At the DFT-r2SCAN level, BaMg₄Si₃ (P4/mmm, No. 123) shows an E_form of -0.3 eV atom⁻¹.
At the DFT-r2SCAN level, YTi₂N₃ (P3̄m1, No. 164) shows an intrinsic (phonon-limited) resistivity along the easy transport direction at 300 K of 32.75 micro-ohm cm.
At the r2SCAN+U level, Cu₆SnO₈ (Fm3̄m, No. 225) shows a maximum magnetic moment on an individual atom of 0.62 Bohr magnetons, a μ_0M_s of 0.00 T and an E(lowest non-FM order) − E(FM) of -48 meV per magnetic atom.
At the DFT-r2SCAN level, AgZn2F5 (Cmcm) shows a bulk modulus B_0 of 75 GPa.
At the r2SCAN+rVV10 level, Ga₂GeS (110) (I4̄2d, No. 122) shows a surface energy γ of 0.8 J m-2.
According to r2SCAN+rVV10, MgZn₃O₄ (Pmn2₁, No. 31) has a net spin moment of 0.0 Bohr magnetons per atom.
According to DFT-r2SCAN, Zn₃BeS₄ (R3m, No. 160) has a cell volume per atom of 18 Å³ per atom.
At the DFT-r2SCAN level, V3P (P42/n) shows a current spin polarisation (positive for majority spin) of 0.00 %, a smallest principal plasma frequency of 1.73 eV, a largest plasma energy ħω_p along any direction of 1.81 eV, a ρλ product of 25.9 10⁻¹⁶ Ω m², a ρλ along the best axis of 24.8 10⁻¹⁶ Ω m² and a product of bulk resistivity and mean free path along the least favourable axis of 28.4 10⁻¹⁶ Ω m².
At the r2SCAN+rVV10 level, YScSe₃ (121) (Pnma, No. 62) shows a surface energy γ of 0.8 J m-2.
At the DFT-HSE06 level, PrHfF₇ (P2₁, No. 4) (remark: 4f levels left out) shows a theoretical direct band gap of 9.15 eV and a bandgap calculated with spin–orbit coupling (SOC) of 9.06 eV.
At the DFT-r2SCAN level, Ca3Si9B36C (R3m) shows a theoretical direct band gap of 2.11 eV.
According to r2SCAN+rVV10, In2SiTe (I-42d) has a largest eigenvalue of κ_lat (r2SCAN, phonon BTE, T = 300 K) of 6.55 W/(m K).
According to DFT-r2SCAN, SrCa₃Si₂ (P2₁/m, No. 11) has an E_form of -0.5 eV atom⁻¹.
At the an optimally tuned hybrid (PBE-based) level, TlCaPO₄·6H₂O (Pmn2₁, No. 31) shows a tuned percentage of short-range HF exchange of 33.4 % and a quadratic spread of the Wannier function used to tune the functional of 2.91 Å².
According to DFT-r2SCAN, Ge3As2P (C2/m) has a cell volume per atom of 24 Å³ per atom.
According to DFT-r2SCAN, Fe₁₃Ir₃ (211) (P4/mmm, No. 123) has a surface energy γ of 2.7 J m-2.
According to r2SCAN+rVV10, Ba₂Sn₂Bi (Cmmm, No. 65) has a bulk modulus B_0 of 35 GPa.
According to r2SCAN+rVV10, hexagonal dysprosium indate has a density ρ of 7.79 g/cm3 and a formation energy ΔE_cp relative to the most competing phases of 4 meV per atom.
According to DFT-r2SCAN, pyrochlore neodymium zirconium oxide has a cell volume per atom of 14 Å³ per atom. Experiment gives Nd2Zr2O7 (Fd-3m) a volume of 13.86 Å³/atom (diffraction).
At the strained cells' stresses (r2SCAN) level, Zn₅SeS₄ (I4̄, No. 82) (temperature: 900, bands: hse06, carriers: electrons, doping: 19) shows a longitudinal elastic constant c_l (input to AMSET) of 122 GPa.
At the Boltzmann equation in the hybrid HSE06 level, alpha-Cu3V2O8 (P-1) (temperature: 300) (remark: without scattering by spins) shows a direction-averaged lattice thermal conductivity κ_lat at 300 K from the HSE06 phonon BTE of 6.57 W/(m K), a lowest principal lattice thermal conductivity (LTC) at 300 K from an HSE06 phonon BTE calculation of 2.10 W/(m K) and a lattice thermal conductivity anisotropy ratio κ_max/κ_min at 300 K (BTE, HSE06) of 5.26.
At the DFT-HSE06 level, Mg₂RuH₆ (Fm3̄m, No. 225) shows a theoretical direct band gap of 4.54 eV.
According to r2SCAN+rVV10, Ba₂MgIn₃ (Cm, No. 8) has a density ρ of 5.50 g/cm3, a formation energy ΔE_cp relative to the most competing phases of 3 meV per atom, an E_coh of 2.91 eV atom⁻¹ and a DOS at the Fermi level of 0.47 per eV per atom.
According to anisotropic Eliashberg theory in r2SCAN, Ti₁₀Ge₃As₃ (P6̄2m, No. 189) has an anisotropic Eliashberg Tc with the r2SCAN functional (incl. SOC correction, if any) of 0.3 K.